Calculated properties

CsYZnSe$_{3}$ (space group No. 63) by PBE0 => calculated band-gap energy 3.8 eV; vs observed: band gap 2.41 eV (orthorhombic, single crystal, (010) face)
perovskite KTaO$_{3}$ by MS2 => atomic volume 13 Å³/atom; vs observed: volume 12.69 Å³/atom (298 K, diffraction)
CuV2S4 (space group Fd-3m) by LAK => total magnetic moment per atom 0.4 μB/atom
LiF (space group No. 225) by r2SCAN+D4 => formation energy -3.2 eV/atom; vs observed: formation enthalpy -616 kJ/mol (298 K)